Calculated properties

Zr3MnO [Pm-3m, #221], -2% [110] uniaxial strain by DFT-r2SCAN → volume 17.5 Å³ per atom
Hf2TiSeS5 [Cm, #8] by rVV10 → highest zone-centre vibration of the computed cell 327.4 cm⁻¹
InGaSb [P6_3/mmc, #194] by TM (remark: doubtful: the cell and its end members may not have kept one structure) → energy of mixing from In2Sb and Ga2Sb in the P63/mmc structure 3.111 meV/atom
CuRhO2 [C2/m] by DFT-PBEsol → volume 11.5 Å³ per atom [measured: CuRhO2 (R-3m): volume 11.71 Å³/atom (diffraction)]
Li2Mg2TlGaO6 [C2, #5], ε_biax = +1.5% in the (001) plane by r²SCAN+D3(BJ) → lowest optical phonon at the zone centre (negative if imaginary) 127.9 cm⁻¹, mean electronic relative permittivity 4.021, long-wavelength refractive index (mean over directions) 2.005
NaAgF2 [P21/m] by HISS (remark: doubtful) → volume 13.9 Å³ per atom
Zr8As3P [I4mm, #107] by DFT-r2SCAN → formation energy -1.02 eV per atom
CsAcSe2 [P6_3/mmc, #194] by DFT-r2SCAN (remark: without LO-TO splitting) → highest zone-center phonon frequency 168 cm⁻¹
Pt2InF8 [C2/m, #12] by DFT-r2SCAN (remark: doubtful: it includes the strain energy of another functional's geometry) → formation energy -1.78 eV per atom
BaAl2Se2Te2 [Cccm], +2% uniaxial strain along [100] by PET-OMAD-S (machine-learned potential) → energy relative to the unstrained cell 2.247 meV/atom, uniaxial stress, positive in tension 1.153 GPa
MgCdZn2Te4 [P-4m2, #115] by DFT-r2SCAN → formation energy -0.67 eV per atom
YAgOS [R-3m, #166], constrained to the YAgOSe lattice by MACE-MPA-0 (machine-learned potential) → lowest optical phonon at the zone centre (negative if imaginary) 60.26 cm⁻¹
Sc2AgGa [P4/mmm, #123] by SG4 → formation energy -0.48 eV per atom
Si4C3Ge [I-42m, #121] by PET-OMAD-S (machine-learned potential) → volume 12.5 Å³ per atom
YAuP [P-6m2, #187] by DFT-PBEsol (remark: without LO-TO splitting) → highest zone-center phonon frequency 310 cm⁻¹
ScZrInGa [P4mm, #99] by SevenNet-l3i5 (machine-learned potential) (remark: doubtful: it relaxed to a cell whose proportions differ from the given one's by over 8%) → bulk modulus 84 GPa